trigonal Nb4Ta3Mo2 [P-3m1, No. 164], under 4 GPa; r²SCAN; unit cell dimension a 4.613 angstrom; unit cell dimension c 8.326 angstrom; calculated density 11.97 g/cm3; mean nearest-neighbour distance 2.749 angstrom; shortest Nb–X distance (X in the first shell) 2.755 angstrom; maximum first-shell bond length around niobium 2.841 angstrom
cubic dinickel orthosilicate [Fd-3m, No. 227]; HSE; V/N 9.3 Å³/atom [lab value: volume = 9.30 Å³/atom (296 K, diffraction)]